crystal & symmetry & system & observed & theory & result \\
\hline
GaCaN & P4/nmm & - & GaCaN (phase not stated): density = 4.268 g/cm³ (tetragonal, X-ray density) & r2SCAN+rVV10 & density 4.37 g/cm³; energy above competing phases -11 meV/atom; cohesive energy 4.25 eV/atom; states at Fermi level 0.14 per eV per atom \\
GaTi₄C₃Sb & R3m & - & - & r2SCAN meta-GGA & calculated band gap 0.00 eV \\
Cs2LaNdSe4 & P2/m & - & - & r2SCAN+rVV10 & bulk modulus 37 GPa \\
In₂MgSe₂S₂ & R3̄m & - & - & r2SCAN+rVV10 & binding energy of a hydrogen-like donor 25.4 meV; orbital radius of a hydrogen-like donor 28.5 Å; static permittivity that screens a point charge 10.0 \\
Bi₃Ti₃LaKSb₂ & C2/m & - & - & r2SCAN+rVV10 & bulk modulus 44 GPa \\
In₂Se₃ & R3m & - & band gap = 1.25 eV (alpha (3R), rhombohedral layered, 300 K, scanning tunnelling spectroscopy) & HSE06 hybrid DFT & calculated band gap 1.34 eV \\
ZrAgCsS₃ (100) surface & P2₁/m & - & - & r2SCAN+rVV10 & surface energy 0.50 J/m2 \\
Bi₂SbO₆ (100) surface & C2/c & slab: large & - & the study of adsorption in HSE06 (starting from r2SCAN's structures) & adsorption energy of OH by HSE06 2.39 eV \\